According to r2SCAN+rVV10, the (10-12) surface of Nb2PdTe6 (space group P-31m) (remark: perhaps lowered by a distortion) has a surface energy per unit area of 0.30 J/m2.
At the HSE level, alpha-LiGaO₂ shows a calculated E_g of 5.88 eV. Measurements on LiGaO2 (Pna21) find a band gap of 5.6 eV (powder, optical band gap).
According to r²SCAN, a neutral N-site vacancy (V_N) in Ti₈In₄CN₃ (space group P3̄m1, trigonal) (N-rich) has an E_f of 4.60 eV.
At the r2SCAN+rVV10 level, La₅Sb₄Te (space group Immm, orthorhombic) shows a D_calc of 6.28 g/cm3, a ΔE vs. competing phases of 3 meV per atom, an E_coh of 5.10 eV/atom and a total density of states (TDOS) at E_F of 0.27 per eV per atom.